Task: estimate the r²SCAN+rVV10 result for K2La2PaSe6 (space group C2/m).
Answer: calculated VBM–CBM gap 0.85 eV

Q: What does HSE06 give for Pd12Au3Bi (space group P4/mmm)?
A: The calculated VBM–CBM gap is 0.00 eV.

Task: estimate the HSE06 result for Ca4Se3Cl2 (space group C2/m).
Answer: calculated VBM–CBM gap 3.66 eV

Task: estimate the r2SCAN result for Ca3Mg4Rh4 (space group Immm).
Answer: calculated VBM–CBM gap 0.00 eV

Q: What does HSE06 give for SrCd2Sb2 (space group P-3m1)?
A: The calculated VBM–CBM gap is 0.64 eV.

Task: estimate the HSE06 result for hauerite (manganese disulphide) (space group Pa-3).
Answer: calculated VBM–CBM gap 2.21 eV
Measurements on MnS2 (Pa-3) find a band gap of 2.0 eV (approximate value quoted from Zhou et al.).

Task: estimate the HSE06 result for SrSc2F8 (space group C2/m).
Answer: calculated VBM–CBM gap 8.10 eV

Task: estimate the HSE06 result for GeSb4Te6S (space group P-3m1).
Answer: calculated VBM–CBM gap 0.48 eV

Q: What does HSE06 give for LaNbPt2Sn2 (space group Pmn2_1)?
A: The calculated VBM–CBM gap is 0.89 eV.

Q: What does HSE06 give for Fe2O(PO4) (space group Pnma)?
A: The calculated VBM–CBM gap is 1.97 eV.

Task: estimate the r²SCAN+rVV10 result for CsInSb (space group C2/m).
Answer: calculated VBM–CBM gap 0.41 eV

Task: estimate the r2SCAN result for Y2Pd5Ga (space group I4mm).
Answer: calculated VBM–CBM gap 0.00 eV

Task: estimate the HSE06 result for TlAgZrCl6 (space group P-31c).
Answer: calculated VBM–CBM gap 3.41 eV

Task: estimate the HSE06 result for BaCo2(AsO4)2 (barium cobalt arsenate) (space group P-1).
Answer: calculated VBM–CBM gap 4.11 eV

Task: estimate the HSE06 result for BaAg2Br4 (space group I-42d).
Answer: calculated VBM–CBM gap 3.46 eV

Task: estimate the HSE06 result for Rb2SiBr6 (space group Fm-3m).
Answer: calculated VBM–CBM gap 2.51 eV